Computed values

Compound; Space group; Case; experiment; Method; Remark; Result
monoclinic NiS6F2; No. 12; -; -; DFT (LDA); -; theoretical energy gap 0.65 eV
monoclinic InGaBP3; No. 8; -; -; AM05; -; theoretical energy gap 0.49 eV
Ag2HgSiOTe3; Cm; -; -; HSEsol+SOC; -; "theoretical Eg (direct) 1.256 eV; directionally averaged hole effective mass (harmonic mean) 0.414 m₀"
GaAl3N3As; Amm2; -; -; DFT (LDA); doubtful: it includes the strain energy of another functional's geometry; enthalpy of formation -1.01 eV per atom
monoclinic TlAuI2; No. 12; -; -; B1WC; -; theoretical Eg (direct) 2.849 eV
trigonal Li3CuAg2At6; No. 157; -; -; DFT-PBEsol; -; enthalpy of formation -0.65 eV per atom
HfZrS2Te2; Cm; -; -; HSE06+D3(BJ); doubtful: the gap is so narrow that the bands may be crossed or inverted; theoretical energy gap 0.06 eV
orthorhombic InAl2P3; No. 44; -; -; PET-OMAD-S (machine-learned potential); -; mean atomic volume 21.9 Å³ per atom
monoclinic hafnium titanate (HfTiO4); No. 11; keeping the HfSnO4 lattice; HfTiO4 (orthorhombic, Pbcn): optical gap = 3.42 eV (film, annealed, indirect allowed transition, XPS Hf:Ti 0.38:0.62, optical absorption); hybrid DFT (HSE06); -; theoretical energy gap 4.50 eV
lonsdaleite (C); P63/mmc; -; C (diamond, Fd-3m): bulk modulus = 443 GPa (polycrystal, CVD diamond); DFT (r2SCAN); -; bulk modulus B0 451 GPa
monoclinic K2Li2ThO4; No. 12; (001) biaxial strain, ε = -1.5%; -; DFT (r2SCAN); -; mean atomic volume 15.5 Å³ per atom
orthorhombic Ga5AsSb4; No. 44; -; GaAs0.2Sb0.8 (alloy, F-43m): band gap = 0.68 eV (polycrystal, 300 K, optical); v2-sregTM; -; theoretical Eg (direct) 0.260 eV
monoclinic Ge3Si6C; No. 8; -; -; hybrid DFT (HSE06); -; theoretical energy gap 0.55 eV
Pb4Be2S3Se3; C2/m; -; -; MACE-MPA-0 (machine-learned potential); without LO-TO splitting; highest phonon wavenumber at q = 0 (without LO–TO splitting) 531 1/cm
trigonal Cd5HgS5Se; No. 156; -; -; Stillinger-Weber (force field); -; lowest ω_opt(Γ) (< 0 if imaginary) 36.61 1/cm
rhombohedral LaAg3AuIn; No. 160; -; -; DFT (LDA); -; theoretical energy gap 0.00 eV
tetragonal Ta2W2Re; No. 107; -; -; r2SCAN+SOC; -; mean atomic volume 16.4 Å³ per atom
MnAlF5; Immm; -; -; hybrid DFT (HSE06); without LO-TO splitting; highest phonon wavenumber at q = 0 (without LO–TO splitting) 655 1/cm
cubic In3AlN4; No. 215; -; -; DFT (r2SCAN); -; "unit cell dimension a 4.837 angstrom; density 6.273 g cm⁻³; avg. NN distance rNN 2.008 angstrom; shortest Al–neighbor distance in the first coordination shell 1.916 angstrom; maximum first-shell bond length around aluminum 1.916 angstrom"
Zr5Al; Cmmm; on the lattice of Zr5In; -; hybrid DFT (HSE06); without LO-TO splitting; highest phonon wavenumber at q = 0 (without LO–TO splitting) 228 1/cm
cubic Ba3GeN; No. 221; -; -; PET-OMAD-S (machine-learned potential); -; mean atomic volume 31.7 Å³ per atom
pyrite-type tin dioxide; -; +0.5% [111] uniaxial strain; unstrained SnO2 (P42/mnm): volume = 11.91 Å³/atom (diffraction); rigid-ion Morse (force field); -; mean atomic volume 11.1 Å³ per atom
Cs3Ag3Sb2; R-3m; -; -; DFT (r2SCAN); -; "lowest ω_opt(Γ) (< 0 if imaginary) 26.24 1/cm; average ε∞ 6.476; static refractive index n(0) averaged over directions 2.545"
tetragonal YCo2BSi; No. 107; -; -; SevenNet-l3i5 (machine-learned potential); -; bulk modulus B0 133 GPa